DFT results

At the r²SCAN-L level, Pt2Si (I4/mmm) shows an average volume per atom of 15.8 Å^3/atom. Measurements on it find a volume of 15.49 Å³/atom (diffraction).
According to MACE-MPA-0 (a learned potential that was trained on PBE), at its own relaxed structure and not DFT's, CsCl-type LuPd (Pm-3m) has an average volume per atom of 20.4 Å^3/atom. In the lab, it shows a volume of 20.04 Å³/atom (diffraction).
At the PBEsol level, Cl6W (R-3) shows an a-axis lattice constant of 6.239 angstrom and a unit-cell parameter c of 16.881 angstrom. In experiments on it, a = 6.1, c = 16.71 Å (α).
According to r²SCANh, spinel MnO4V2 has a total magnetic moment per atom of 0.43 μB per atom. When it is measured, the saturation moment per atom is 0.3 μB (spinel, 4.2 K).
At the r2SCAN level, Y3Fe5O12 (Ia-3d) shows a P-wave velocity of 7.20 km s⁻¹, a transverse acoustic velocity of 3.82 km s⁻¹ and a T_D of 559 K. In experiments on it, the longitudinal speed of sound is 7.29 km/s (garnet), the transverse speed of sound is 3.886 km/s (garnet, cubic, 293 K, Hill average of single-crystal constants, ultrasonic pulse) and the Debye temperature is 567 K (garnet, 293 K, from elastic constants, from room-temperature elastic constants).
At the vdW-DF2 level, tetragonal SeTl (I4/mcm) shows an a-axis lattice constant of 8.508 angstrom and a unit-cell parameter c of 7.445 angstrom. Experimentally, it has a = 8.024 Å (B37).
At the r²SCAN+rVV10 level, skutterudite CeFe4P12 shows an average volume per atom of 13.7 Å^3/atom.
At the vdW-DF-cx level, Bi2Ca (Cmcm) shows a P-wave velocity of 2.92 km s⁻¹, a transverse acoustic velocity of 1.59 km s⁻¹ and a T_D of 169 K. Experimentally, Bi2Ca (Cmcm) has a Debye temperature of 157 K (orthorhombic ZrSi2 type, single crystal, calorimetric, low-temperature specific heat in 500 Oe).
According to HSE06, δ-Er2S3 (at the r²SCAN equilibrium geometry) (remark: 4f levels left out) has a calculated electronic band gap of 2.30 eV. Experiment gives Er2S3 (P21/m) a band gap of 2.58 eV (monoclinic, single crystal).
According to rVV10, L10 FePt (P4/mmm) has an average volume per atom of 14.3 Å^3/atom. As measured, it has a volume of 13.70 Å³/atom (diffraction).
At the r²SCAN+D4 level, Hg3S4Tl2 (C2/c) shows an average volume per atom of 26.0 Å^3/atom. When it is measured, the volume is 25.07 Å³/atom (293 K, diffraction).
At the RPBE level, Cu shows a single-crystal elastic constant C33 of 158 GPa, a single-crystal elastic constant C44 of 72.6 GPa and a single-crystal elastic constant C66 of 72.6 GPa. Experiment gives it a C44 of 75.4 GPa (at room temperature, by averaging published measurements, on single crystals) and a C66 of 75.2 GPa (single crystal).
At the AM05 level, rock-salt CsF (Fm-3m) shows an a-axis lattice constant of 6.052 angstrom. In experiments on it, a = 6.008 Å.
At the PBEsol level, Pr3Ga3Ge2O10S3 (P-62c) shows an average volume per atom of 15.3 Å^3/atom.
At the r2SCAN level, YCu2 (Imma) shows a bulk modulus K of 87 GPa.
According to LAK, NTb (Fm-3m) has an a-axis lattice constant of 4.967 angstrom. In the lab, it shows a = 4.933 Å (NaCl type).